First-principles data

ordered HfS0.25SeTe0.75 (P1)
functional: HSE06+D3(BJ)
density of states within about 0.4 eV of the Fermi energy: 0.123 states/eV per atom

ordered Ga0.25Al0.75Sb (Pm)
functional: CAM-B3LYP
calculated width of the largest electronic gap close to EF: 3.447 eV
calculated E_LUMO − E_HOMO: 3.447 eV

LaAuN (P4/nmm), (100) surface, 9.1 Å film
functional: PET-OMat-S (machine-learned potential)
surface formation energy: 1.08 J/m^2

Pd5Au3 (Cmmm)
functional: EAM (force field)
Debye temperature from elastic constants: 217.3 K

K2CaCdSb2 (P-4m2), Bi_Cd center, 1 out of 4
functional: DFT (PBEsol)
remark: doubtful: the moment doesn't fit the electron count, so bands are partly filled on this k-mesh
net spin magnetization integrated over the cell: 0.704 Bohr magnetons
highest spin moment of any atom: 0.156 Bohr magnetons

SnSeTe(010) (Pnma), 6.0 Å thick layer
functional: MS-B86bl
IP: 4.90 eV

TaSn2SSe5 (P3m1), S_Se[0] center (site 2 of 5), 36 atoms per supercell, pure elements as reference
functional: PET-OMAD-S (machine-learned potential)
remark: doubtful: it includes the strain energy of another functional's geometry
formation energy: -0.19 eV

AgCu3 (P4/mmm), Vac_Cu[0] center (next to 12 Cu), 32-atom simulation cell, Cu-rich chemical potentials
functional: DFT (r2SCAN)
formation energy: 1.07 eV

Ru4Sb3AsS4 (P1)
functional: GW (G0W0@PBE)
calculated Eg: 1.34 eV

cubic BaFeO3 (Pm-3m), Ta_Ba center, 1 out of 8
functional: DFT (r2SCAN)
density of states within about 0.4 eV of the Fermi energy: 0.225 states/eV per atom
spin polarization near the Fermi level: -5.81 %
highest spin moment of any atom: 3.660 Bohr magnetons

URuB4 (Cmmm)
functional: BEEF-vdW
density of states within about 0.4 eV of the Fermi energy: 0.987 states/eV per atom

ordered ZrS0.5Se1.25Te0.25 (P3m1), Sb_Te center, 1 out of 4
functional: rVV10
density of states within about 0.4 eV of the Fermi energy: 0.238 states/eV per atom

Nb4VIr5(110) (P4/mmm), 6.0 Å thick layer
functional: r2SCAN+SOC
surface formation energy: 2.92 J/m^2

Cs2NaFeCl6 double perovskite
functional: hybrid DFT (HSE06)
volume: 28.5 Å^3/atom
experiment: volume = 27.64 Å³/atom (300 K, diffraction)

CsSrBiBr6(11-20) (P312), 7.6 Å thick layer
functional: hybrid DFT (HSE06)
calculated Eg: 4.35 eV

Ti5Te (Cmmm), (100) surface, 4.0 Å film
functional: DFT (PBEsol)
surface formation energy: 1.57 J/m^2